Zn3SSe2 (Cm), Te substitutional on Se (TeSe) (site 1 of 4), 1-in-12 replacement
functional: r2SCAN+D3(BJ)-ATM
substitution energy: 0.9 eV

Sc2Ru3Al intermetallic (Cmmm), (100)-oriented surface, 10.8 Å thick film
functional: DFT-r2SCAN
mean distance to the nearest neighbour: 2.654 Å
distance between the film's outermost nuclei: 8.804 Å
shortest distance between two atoms: 2.616 Å

HfIn2 (I41/amd), (001) surface, 13.4 Å film
functional: DFT-r2SCAN
mean distance to the nearest neighbour: 3.031 Å
distance between the film's outermost nuclei: 11.89 Å
shortest distance between two atoms: 2.975 Å

Na2LiPSe4 (I-4), (100)-oriented surface, 10.7 Å thick film
functional: DFT-r2SCAN
calculated smallest direct gap: 1.951 eV

Ti3SiGe5 (C2)
functional: HISS
density of states within about 0.4 eV of the Fermi level: 0.310 states/eV per atom
energy of mixing from TiSi2 and TiGe2 in the P6222 structure: 11.16 meV/atom

V2FeS4 (C2/m)
functional: DFT-r2SCAN
volume: 16 Å³ per atom

TiCr2 (Fd-3m), W substituting for Ti, 1 in 8
functional: r2SCAN+SOC
density of states within about 0.4 eV of the Fermi level: 0.578 states/eV per atom

pyrite-type SnO2 (Pa-3), Pb substituting for Sn, 1 in 8
functional: HISS
calculated widest gap near the Fermi level: 3.513 eV
calculated gap between filled and empty levels: 3.513 eV
observed: undoped SnO2 (P42/mnm): band gap = 3.6 eV (300 K, optical)